Computed values

Cu4Au (010) (#71) (slab thickness = 3.5 Å) was studied in DFT (PBEsol), where its calculated band gap equals 0.00 eV.

Within DFT (PBEsol), AlGaSb2 (100) (#29) (slab thickness = 15.0 Å) (remark: doubtful: the gap is so narrow that the bands may be crossed or inverted) is found to have a calculated band gap of 0.13 eV.

Within HISS, the (110) surface of Mg3HfNi4 (P4/mmm) (4.3 Å film) is found to have a calculated band gap of 0.00 eV.

Ag2Cr2SbS6 (010) (#12) (slab thickness = 5.4 Å) was studied in DFT (PBEsol) (remark: doubtful: the gap is so narrow that the bands may be crossed or inverted), where its calculated band gap equals 0.07 eV.

PdRh4 (001) (#71) (slab thickness = 13.5 Å) was studied in r2SCAN meta-GGA, where its calculated band gap equals 0.00 eV.

Within HISS, alpha-V2O5 (100) (slab thickness = 5.3 Å) is found to have a calculated band gap of 4.70 eV. Measurements on bulk V2O5 (Pmmn) find a band gap of 2.3 eV.

Within HSE06 hybrid DFT, the (110) surface of RuSn (Pm-3m) (4.5 Å film) is found to have a calculated band gap of 0.00 eV.

Al4InN4Sb (#82) was studied in HSE06 hybrid DFT, where its calculated band gap equals 1.94 eV.

Within HSE06 hybrid DFT, Cu2Co2AlTa (#44) is found to have a calculated band gap of 0.00 eV.

GeP (#164) was studied in HSE06+D3(BJ), where its calculated band gap equals 0.00 eV. In experiments on GeP (C2/m), the band gap is 0.9 eV.

Within BEEF-vdW, In4AuRh (101) (#123) (slab thickness = 7.4 Å) is found to have a calculated band gap of 0.00 eV.

chalcopyrite SnMgSb2 was studied in HISS, where its calculated band gap equals 1.28 eV.

Co2BaB2 (#139) was studied in r2SCAN meta-GGA, where its calculated band gap equals 0.00 eV.

Within HSE06 hybrid DFT, BiIn2Se2S2 (#74) is found to have a calculated band gap of 0.00 eV.

NbMo2Al12 (Cm) was studied in DFT (PBEsol), where its calculated band gap equals 0.00 eV.

Within SCAN+rVV10, Rb6AsBi (#187) (remark: doubtful: the gap is so narrow that the bands may be crossed or inverted) is found to have a calculated band gap of 0.08 eV.